DFT results

When cubic samarium pyrogermanate (Fd-3m, #227) is calculated with DFT-HSE06 (remark: 4f levels left out), the theoretical smallest direct gap is 4.94 eV and the theoretical band gap including spin-orbit coupling is 4.76 eV. When hexagonal W3MoC4 (P63/mmc, #194) is calculated with DFT-r2SCAN, the ΔH_f is -0.03 eV/atom. We ran RPA, on RPBE's structures on a monoclinic TaMoS3(100) slab (P21/m, #11) (sites: 1) and found that its RPA adsorption energy of H is -1.05 eV. When hexagonal Na3CoAu2Sn3 (P-62m, #189) is calculated with r2SCAN+rVV10, the average volume per atom is 20.3 Å³/atom. We ran DFT-r2SCAN on rhombohedral Ta9Au2 (R-3m, #166) and found that its ΔH_f is 0.08 eV/atom. We ran DFT-r2SCAN on tetragonal Zr2Si2AsS (P4/nmm, #129) and found that its average volume per atom is 17.6 Å³/atom. We ran DFT-r2SCAN on tetragonal Cs2SrTaO4F (P4/nmm, #129) and found that its theoretical density is 4.72 g/cm³ and its cohesive energy (E_coh) is 5.45 eV/atom. We ran DFT-r2SCAN on hexagonal AgNi2SnTe2 (P63/mmc, #194) and found that its ΔH_f is -0.16 eV/atom. When rhombohedral NaSb2Te2 (R-3m, #166) is calculated with r2SCAN+rVV10, the theoretical density is 5.64 g/cm³, the decomposition energy ΔE_d (compound minus competing phases) is 44 meV/atom and the cohesive energy (E_coh) is 2.73 eV/atom. When orthorhombic ScZrRu4Al4 (Cmmm, #65) is calculated with DFT-r2SCAN, the theoretical density is 7.17 g/cm³, the decomposition energy ΔE_d (compound minus competing phases) is -9 meV/atom, the cohesive energy (E_coh) is 5.68 eV/atom and the D(E_F) is 0.39 per eV per atom. We ran r2SCANh on monoclinic Sc2Se2S (C2/m, #12) and found that its theoretical smallest direct gap is 2.38 eV, its theoretical band gap including spin-orbit coupling is 1.46 eV, its theoretical density is 4.02 g/cm³ and its decomposition energy ΔE_d (compound minus competing phases) is 8 meV/atom. We ran DFT-PBEsol on orthorhombic Nd2NiSn (Cmcm, #63) and found that its ΔH_f is -0.51 eV/atom. When tetragonal Na2MgSiTe4 (I-4, #82) is calculated with r2SCAN+rVV10, the ΔH_f is -0.71 eV/atom. When monoclinic Sn2GeO6 (P21/c, #14) is calculated with r2SCAN+rVV10, the ΔH_f is -1.89 eV/atom. When an orthorhombic InAlCl4(210) slab (Pnma, #62) is calculated with DFT-r2SCAN, the E_vac − E_VBM is 7.17 eV. When tetragonal mercury indium selenide (I-42m, #121) is calculated with DFT-HSE06, the theoretical smallest direct gap is 1.35 eV and the theoretical band gap including spin-orbit coupling is 1.22 eV. When HgIn2Se4 (I-4) is measured, the band gap is 1.58 eV (experimental column of Table 2). When MgCd3Te4 (I-42m) is calculated with the study of doping limits (r2SCAN, against HSE06's band edges), the VBM-referenced Fermi energy at the hole-doping limit is -0.01 eV and the E_C − E_F at the n-type doping limit is -0.19 eV. We ran r2SCAN+rVV10 on an orthorhombic Na2LuBiTe4(100) slab (Imma, #74) and found that its E_surf is 0.50 J m-2. When monoclinic Ba7Cu8HgSi16O48 (C2, #5) is calculated with DFT-HSE06, the theoretical E_g is 3.63 eV. When tetragonal Rb2CdBr2F2 (I4/mmm, #139) is calculated with DFT-HSE06, the theoretical E_g is 4.64 eV. When the (116) surface of AcCu2Si2 (I4/mmm) is calculated with DFT-r2SCAN, the work function Φ is 3.37 eV. When orthorhombic KYZrO4 (Pbcm, #57) is calculated with DFT-HSE06, the theoretical smallest direct gap is 5.06 eV. When SiC (Cmc21) is calculated with DFT-r2SCAN, the average volume per atom is 11.0 Å³/atom. In experiments on it, the volume is 10.35 Å³/atom (292 K, diffraction). When RhIrGe2 (Pmn21) is calculated with revTPSS, the average volume per atom is 14.9 Å³/atom.